| crystal | symmetry | system | method | remark | result | experiment |
|---|---|---|---|---|---|---|
| rhombohedral Sc7NiCl12 | R-3, no. 148 | - | optPBE-vdW | - | largest spin moment on one atom 0.504 μB | - |
| trigonal SrVZnF6 | P312, no. 149 | - | HSE06 hybrid DFT | - | largest spin moment on one atom 2.450 μB | - |
| tetragonal SrCuF4 | I4/mcm, no. 140 | Li atom occupying a Cu lattice site, sublattice concentration 1/4 | r2SCAN meta-GGA | - | largest spin moment on one atom 0.675 μB | - |
| monoclinic CsNiC3N3S3 | P2_1/c, no. 14 | - | r2SCAN+SOC | - | largest spin moment on one atom 1.592 μB; largest orbital moment on one atom, in size 0.078 μB | - |
| Co3O4 | Fd-3m | - | DFT (PBEsol) | - | largest spin moment on one atom 2.088 μB | ordered moment = 3.26 μB (spinel, powder, for Co, 4.2 K, neutron diffraction) |
| trigonal potassium chromium disulfide(10-10) | P-3m1, no. 164 | 6.2-Å-thick slab | HSE06 hybrid DFT | - | largest spin moment on one atom 3.105 μB | - |
| VAlO3 | P21/m | (100) surface, 14.7 Å film | PBEsol+U | not the ground state | largest spin moment on one atom 1.968 μB | - |
| LiCeCu2P2 | - | (11-20) surface slab, approximately 8 Å thick, with La on the outermost Ce sites | HSE06 hybrid DFT | - | largest spin moment on one atom 0.970 μB | - |
| cubic Sc2CoGa | Fm-3m, no. 225 | - | HSE06 hybrid DFT | not the ground state; doubtful | largest spin moment on one atom 1.837 μB | - |
| Fe2Nb2O7 | C2/m | (010) surface, 4.0 Å film | DFT (PBEsol) | - | largest spin moment on one atom 3.314 μB | - |
| orthorhombic vanadium(IV) oxybromide | Immm, no. 71 | 2D sheet, 3-layer-thick film | LDA+U | - | largest spin moment on one atom 1.137 μB | - |
| tetragonal ErScP2O8 | I-4m2, no. 119 | - | DFT (PBEsol) | - | largest spin moment on one atom 2.874 μB | - |
| scheelite dysprosium orthovanadate | - | - | r2SCAN+SOC | - | largest spin moment on one atom 4.801 μB; largest orbital moment on one atom, in size 1.348 μB | DyVO4 (phase not stated): ordered moment = 8.6 μB (for Dy, 1.5 K, neutron diffraction) |
| tolbachite (copper dichloride) | - | - | DFT-LDA | - | largest spin moment on one atom 0.457 μB | ordered moment = 0.5 μB (monoclinic layered, for Cu, 2 K, neutron powder diffraction) |
| monoclinic Ba2Mn2As2O | C2/m, no. 12 | - | r2SCAN+rVV10 | - | largest spin moment on one atom 3.818 μB | - |
| monoclinic Cr2Ag2SbS6(010) | C2/m, no. 12 | 5.4-Å-thick slab | DFT (PBEsol) | - | largest spin moment on one atom 2.446 μB | - |